Computed values

Nb3Se8Br4 in P2/m; r2SCAN+rVV10; mean surface energy of the equilibrium morphology: 0.20 J m⁻²; largest {hkl} Wulff area fraction: 33 %; flatness of the minimum-surface-energy crystal shape: 1.57; elongation ratio of the Wulff shape: 1.52; sphericity of the equilibrium crystal shape: 0.85; E_form (5 nm NP): -0.747 eV/atom
hafnium niobium aluminum carbide HfNb2Al2C2 in P-3m1; r²SCAN; modulus of elasticity in shear: 67 GPa; Young's modulus (Y): 177 GPa
thallium titanium fluoride Tl2TiF6 in R-3m; r²SCAN; decomposition energy (negative if stable): 15 meV per atom
gold aluminum telluride AuAlTe2 in I-42d, (101) surface; r²SCAN (remark: perhaps lowered by a distortion); surface energy γ: 0.30 J m⁻²
scandium nickel platinum silicide Sc6Ni13Pt3Si7 in R3m; r²SCAN; crystallographic density Dx: 7.91 g/cm³; decomposition energy (negative if stable): 26 meV per atom; cohesive energy per atom: 5.45 eV/atom; DOS at the Fermi level: 0.65 per eV per atom
intermetallic YZrCu2 in Amm2; PBEsol; total magnetic moment per atom: 0.00 μ_B/atom
nickel antimonide Ni3Sb5 in Cmc21; r²SCAN; total magnetic moment per atom: 0.00 μ_B/atom
ordered LaGa0.5Al0.5O3 in R-3; HSE06; total magnetic moment per atom: 0.00 μ_B/atom
zirconium titanium oxide ZrTi2O6 in Pnma; r²SCAN; modulus of elasticity in shear: 102 GPa; Young's modulus (Y): 268 GPa
CoNiSi2 in P21/m; r²SCAN; bulk modulus B: 191 GPa
lithium magnesium titanium oxide Li2MgTi3O8 in P213; r²SCAN; total magnetic moment per atom: 0.00 μ_B/atom
Dy15H4O15F11 in Cm, calcium-for-dysprosium substitution; the study of a defect (r2SCAN, against HSE06's band edges); dopant formation energy at mid-gap: 1.53 eV
Al4SiO8 in C2/m, (20-1) surface; r²SCAN; valence band maximum below the vacuum level: 8.50 eV
intermetallic MgHfTiRu3 in P3m1; r²SCAN; bulk modulus B: 189 GPa
Zr3Al in I4/mmm; r2SCAN, harmonic; minimum optical phonon frequency at q = 0 (r2SCAN, imaginary given as negative): 126 1/cm; highest Γ-point phonon frequency without LO-TO splitting (r2SCAN): 267 1/cm; minimum r2SCAN phonon frequency at cell-doubling zone-boundary points (negative if imaginary): 82 1/cm; largest-magnitude imaginary frequency in the r2SCAN phonon spectrum (shown as negative, 0 if none): 0 1/cm; highest frequency in the r²SCAN phonon dispersion: 273 1/cm; mode-averaged phonon frequency ω_avg from the r2SCAN meta-GGA: 165 1/cm
CoZr2N2Se2 in R-3m, (10-11) surface; r²SCAN; surface energy γ: 0.87 J m⁻²
MgAl3As3Te in Pca21; HSE06; computed direct band gap: 2.39 eV; computed electronic band gap Eg with SOC included: 2.26 eV; crystallographic density Dx: 3.78 g/cm³; decomposition energy (negative if stable): 47 meV per atom
erbium oxyfluoride (ErOF) in Pnma, sodium interstitial; the study of a defect (r2SCAN, against HSE06's band edges, with one trapped carrier's self-interaction removed); energy of formation of the defect with the Fermi energy at the gap centre, in the growth limit that favours it: 2.88 eV; sodium interstitial defect formation energy relative to the pure element, with the Fermi level at midgap: 2.88 eV
LiCa2IBr2ClF in P21/m, (101) surface, alternative slab cut; r2SCAN+rVV10; surface energy γ: 0.24 J m⁻²
Al3AsP2 in Cmc21; r2SCAN+rVV10; crystallographic density Dx: 2.86 g/cm³; decomposition energy (negative if stable): 7 meV per atom; cohesive energy per atom: 4.26 eV/atom
cadmium beryllium telluride CdBe4Te5 in P-4m2; a fit to the RPA's screening (on r2SCAN's bands); screening wavenumber: 1.20 Å⁻¹
ζ-vanadium pentoxide in C2/m; r2SCAN+rVV10; formation energy per atom: -2.48 eV/atom [observed: V2O5 (Pmmn): formation enthalpy = -1551 kJ/mol (powder, 298 K, standard enthalpy quoted from the CRC Handbook)]
CsBe3Si5P9 in P2221; r2SCAN+rVV10; bulk modulus B: 81 GPa
barium lead tin oxide Ba3PbSn4O12 in P4mm; HSE06; computed VBM–CBM gap: 2.63 eV
Ni8Cu3Ga4Ge2Si2 in Amm2; r²SCAN; crystallographic density Dx: 7.77 g/cm³; decomposition energy (negative if stable): 129 meV per atom; cohesive energy per atom: 4.30 eV/atom; DOS at the Fermi level: 0.42 per eV per atom
zinc tantalum niobium oxide ZnTaNbO6 in Pbcn; r²SCAN; formation energy per atom: -2.71 eV/atom
Ag2Mg7GeTe10 in P2; r2SCAN+rVV10; computed direct band gap: 0.56 eV
AgInSnSeS3 in Ima2; r²SCAN; formation energy per atom: -0.54 eV/atom
intermetallic La2Rh3Al in R-3m; r²SCAN; crystallographic density Dx: 8.86 g/cm³; decomposition energy (negative if stable): 39 meV per atom; cohesive energy per atom: 5.52 eV/atom; DOS at the Fermi level: 0.37 per eV per atom
ordered Ga0.25Al0.75Sb in P-43m, (110) surface; r2SCAN+rVV10; surface energy γ: 0.75 J m⁻²
WPt4 in I4/m; r²SCAN; total magnetic moment per atom: 0.00 μ_B/atom
Y8Rh5O8(OH)4Se4S4 in P2/m, (001) surface; r2SCAN+D4; work function: 0.83 eV